At the HSE06 level, Sn2GeSi [C2/m] (+1.5% (100) biaxial strain) (remark: doubtful: the step to a band edge, which was taken from another method's bands, may not hold here) shows a computed electronic band gap of 0.00 eV.

At the AM05 level, ScLaBiAlO6 [R3] shows a computed electronic band gap of 2.97 eV.

At the HSE06 level, Cd2K3Cl7 [I4/mmm] shows a computed electronic band gap of 3.83 eV.

According to HSE06, Ga4P2AsSb [Pmm2] has a computed electronic band gap of 1.26 eV.

According to PBE+D3(BJ), GaHgTe2 [P-6m2] has a computed electronic band gap of 0.00 eV.

At the LAK level, Ru3Ta [Pm-3m] (+0.5% [110] uniaxial strain) shows a computed electronic band gap of 0.00 eV.

According to HSE06, InAlPAs [P3m1] has a computed electronic band gap of 1.54 eV.

According to revPBE, GeSiO4 [C2] has a computed electronic band gap of 4.15 eV.

As measured, In0.5Ga0.5N (alloy, wurtzite, P63mc) has a band gap of 1.75 eV (film, 295 K, optical absorption). At the HSE06@PBE level, GaInN2 [Pmn2_1] (+1% [010] uniaxial strain) shows a computed electronic band gap of 1.23 eV.

According to PBEsol, WSnO5 [Pm] has a computed electronic band gap of 0.30 eV.

At the HSE06 level, Cd2Zn3S4Se [R3m] (at 0.5 GPa) shows a computed electronic band gap of 2.37 eV.

At the WC level, Sn2In3CuAg2 [Pm] shows a computed electronic band gap of 0.00 eV.

Measurements on unstrained VOCl (Pmmn) find a band gap of 2.1 eV. According to r2SCAN+D3(BJ), vanadium(III) oxychloride [Pmmn] (-2.4% equibiaxial strain in (001), other strain components zero) has a computed electronic band gap of 0.00 eV.

According to HSE06@PBE, ZrHfSr2O6 [Pmna] has a computed electronic band gap of 5.64 eV.

At the LDA level, SnMg2Li [Cm] shows a computed electronic band gap of 0.00 eV.

Experiment gives unstrained BN (phase not stated) a band gap of 6.4 eV (300 K, indirect). At the GW (G₀W₀@PBE) level, w-boron nitride (+1% [1-100] uniaxial strain) shows a computed electronic band gap of 6.69 eV.

According to HSE06@PBE, HgCd2S3 [I-4m2] (-1% (001) biaxial strain) (remark: doubtful: the k-mesh, or the interpolation on it, may be too coarse) has a computed electronic band gap of 1.39 eV.

As measured, BaSrTi2O6 (alloy, Pm-3m) has a band gap of 3.46 eV (film, optical absorption edge). According to PBEsol, BST50 [Pm] (+1.6% (100) biaxial strain) has a computed electronic band gap of 1.79 eV.

As measured, HgTe (phase not stated) has a band gap of 0.0 eV (zero-gap material). At the HSE06 level, cinnabar mercury telluride shows a computed electronic band gap of 0.73 eV.

According to GW (G₀W₀@PBE), GeSi3 [R3m] (+1% (0001) biaxial strain) has a computed electronic band gap of 0.96 eV.

According to LDA, WNbS3Se [P3m1] (+3% (0001) biaxial strain) has a computed electronic band gap of 0.00 eV.

According to HSE06@PBE, MgGa2S2Se2 [C2] has a computed electronic band gap of 3.23 eV.

According to PBE, a two-dimensional (2D) nanosheet of In2Sb2SeS2Te3 has a computed electronic band gap of 0.00 eV.

In experiments on ZnSe (P63mc), the band gap is 2.8 eV (wurtzite, 300 K, direct). At the HSE06@PBE level, wurtzite zinc selenide [P6_3mc] (initial structure: wurtzite) shows a computed electronic band gap of 2.41 eV.

At the PW91 level, bismuth scandate [R3c] shows a computed electronic band gap of 3.13 eV.

At the AM05 level, RbSbF6 [R-3] (-1.2% biaxial strain in the (10-10) plane) shows a computed electronic band gap of 4.44 eV.

According to PBE+D3(BJ), NbHf2TaGe4 [Pmmm] (-1.2% (001) biaxial strain) has a computed electronic band gap of 0.00 eV.

As measured, SnS2 (hexagonal, P-3m1) has a band gap of 2.3 eV. According to PBE+D3+SOC, tin disulfide [I-42d] has a computed electronic band gap of 1.77 eV.

At the r2SCAN level, a sheet of Bi2Te3 shows a computed electronic band gap of 1.24 eV.

At the r2SCAN level, WMoO6 [Imma] (+0.5% uniaxial strain along [010]) shows a computed electronic band gap of 0.48 eV.

According to PBEsol+D3(BJ), NaBrF2 [R-3m] (lattice parameters set to NaIF2 values) has a computed electronic band gap of 2.61 eV.

When InP (F-43m) is measured, the band gap is 1.34 eV (zincblende, 300 K). According to TASK, indium phosphide has a computed electronic band gap of 1.59 eV.